{"compound": "trigonal AlBNP", "space_group": "P3m1", "system": "-1% equibiaxial strain in (0001)", "method": "PBEsol", "directionally averaged hole effective mass (harmonic mean) [m0]": 0.392, "strain energy per atom [meV per atom]": 3.231, "avg. in-plane stress (+ = tension) [GPa]": -4.538}
{"compound": "rhombohedral copper gallium telluride (CuGaTe₂)", "space_group": "R3m", "method": "PBE", "average volume per atom [Å3/atom]": 29.4}
{"compound": "trigonal TiVMoN₃", "space_group": "P3m1", "method": "PET-OMAD-S (machine-learned potential)", "stiffness matrix element C44 [GPa]": 157.2}
{"compound": "rhombohedral ReSSe", "space_group": "R3m", "method": "optB88-vdW", "average DOS within approximately ±0.2 eV of the Fermi level [states/eV per atom]": 0.980, "mean Fermi velocity ⟨vF⟩ [10⁵ m/s]": 2.380}
{"compound": "orthorhombic TiTa₂Si₆", "space_group": "C222", "system": "+1.6% uniaxial deformation along [100]", "method": "r2SCAN", "computed band gap Eg [eV]": 0.00}
{"compound": "tetragonal HfWO₅", "space_group": "I4mm", "method": "revPBE", "remark": "doubtful: it includes the strain energy of another functional's geometry", "enthalpy of formation [eV per atom]": -2.59}
{"compound": "cubic MoFe₂Al", "space_group": "Fm3̄m", "method": "PBEsol", "remark": "not the ground state", "enthalpy of formation [eV per atom]": -0.22}
{"compound": "CaCuAlSb2", "space_group": "P3m1", "system": "+0.75% biaxial strain in the (0001) plane", "method": "vdW-DF-C09", "average volume per atom [Å3/atom]": 25.8}
{"compound": "rhombohedral aluminum oxide (Al₂O₃)", "space_group": "R3m", "system": "+0.8% uniaxial deformation along [0001]", "method": "LDA", "computed band gap Eg [eV]": 4.38, "measured": "unstrained Al2O3 (phase not stated): band gap 8.7 eV"}
{"compound": "orthorhombic BaSr₂Ti₃O₉", "space_group": "Cmmm", "method": "rigid-ion Morse (force field)", "remark": "without LO-TO splitting", "maximum zone-center phonon frequency (no LO-TO splitting) [cm^-1]": 725}
{"compound": "rhombohedral AlBNSb", "space_group": "R3m", "method": "r2SCAN", "average DOS within approximately ±0.2 eV of the Fermi level [states/eV per atom]": 0.148}
{"compound": "rhombohedral Co₄NiSi₁₀", "space_group": "R3̄m", "system": "under +1.5% shear between [11̄00] and [0001]", "method": "GFN1-xTB (tight binding)", "strain energy per atom [meV per atom]": 0.320, "τ_shear [GPa]": 0.505}
{"compound": "orthorhombic tin (Sn)", "space_group": "Immm", "method": "RPBE", "remark": "doubtful: it includes the strain energy of another functional's geometry", "ΔE with respect to the β-tin structure [meV per atom]": 46.91}
{"compound": "C11b TaNi₂", "system": "under 5 GPa", "method": "PET-MAD-S 1.6 (machine-learned potential)", "average volume per atom [Å3/atom]": 12.6, "measured": "TaNi2 (I4/mmm) at ambient pressure: volume 13.11 Å³/atom (diffraction)"}
{"compound": "tetragonal NiAg₃", "space_group": "I4/mmm", "method": "MACE-MPA-0 (machine-learned potential)", "average volume per atom [Å3/atom]": 16.2}
{"compound": "trigonal CaMn₂PAs", "space_group": "P3m1", "method": "PBE", "wavenumber of the lowest-lying optical phonon at the Brillouin zone centre (negative if imaginary) [cm^-1]": 118.3}
{"compound": "trigonal CoRh", "space_group": "P3m1", "method": "PBEsol", "average volume per atom [Å3/atom]": 12.3}
{"compound": "Ni3Zn3Ge2", "space_group": "Pmm2", "system": "+1.12% shear strain between [001] and [010]", "method": "vdW-DF-C09", "average DOS within approximately ±0.2 eV of the Fermi level [states/eV per atom]": 0.402, "strain energy per atom [meV per atom]": 0.291, "τ_shear [GPa]": 0.617}
{"compound": "monoclinic Ga₂AlN₃", "space_group": "Cm", "system": "+1.5% uniaxial deformation along [100]", "method": "PBEsol", "a-axis lattice constant [Å]": 11.79, "cell parameter along the b axis [Å]": 3.150, "unit-cell parameter c [Å]": 7.460, "mass density [g/cm3]": 5.176, "average nearest-neighbor distance [Å]": 1.920, "shortest Ga–neighbor distance in the first coordination shell [Å]": 1.934}
{"compound": "orthorhombic Ru₂CuNi", "space_group": "Pmmm", "system": "+3% equibiaxial strain in (001)", "method": "PBE", "average volume per atom [Å3/atom]": 13.0}
{"compound": "C15 ZrV₂", "space_group": "Fd3̄m", "method": "PET-OMat-S (machine-learned potential)", "enthalpy of formation [eV per atom]": 0.04}
{"compound": "orthorhombic CaPb₂V₂O₇", "space_group": "Cmc2₁", "method": "PBE+U", "enthalpy of formation [eV per atom]": -2.33}
{"compound": "tetragonal B₅P₂As₂Sb", "space_group": "I4̄m2", "method": "GFN1-xTB (tight binding)", "average volume per atom [Å3/atom]": 13.2}
{"compound": "trigonal Sn₂GeSeTe₂", "space_group": "P3̄m1", "method": "r2SCAN", "average volume per atom [Å3/atom]": 28.6}
{"compound": "zinc-blende ZnS", "system": "-2.4% equibiaxial strain in (001)", "method": "PET-OMat-S+D3(BJ) (machine-learned potential)", "strain energy per atom [meV per atom]": 6.723, "avg. in-plane stress (+ = tension) [GPa]": -2.372}
{"compound": "orthorhombic Li₂ScCoF₇", "space_group": "Imma", "method": "PBE+U", "average volume per atom [Å3/atom]": 12.8}
{"compound": "trigonal InAl₂P₂As", "space_group": "P3m1", "method": "LDA", "transverse elastic wave velocity in the polycrystal [km s⁻¹]": 3.262, "Debye temperature ΘD from the average sound velocity [K]": 384.1}
{"compound": "trigonal Na₆TiCr₂F₁₈", "space_group": "P321", "method": "PBE+U", "magnetic moment [μB per atom]": 0.15}
{"compound": "RhCuAl4", "space_group": "I422", "system": "+2.4% uniaxial strain along [001]", "method": "PET-OMAD-S (machine-learned potential)", "average volume per atom [Å3/atom]": 15.0}
{"compound": "Ta2AsP", "space_group": "Imm2", "system": "-3% biaxial strain in the (001) plane", "method": "PET-OMat-S (machine-learned potential)", "average volume per atom [Å3/atom]": 16.3}
{"compound": "Ti4Ir7Co", "space_group": "C2/m", "system": "at 2.5 GPa", "method": "MACE-MPA-0 (machine-learned potential)", "average volume per atom [Å3/atom]": 15.3}
{"compound": "tetragonal Mg₂Co₃Cu₃C₂", "space_group": "P4̄m2", "method": "PBEsol", "average DOS within approximately ±0.2 eV of the Fermi level [states/eV per atom]": 0.599}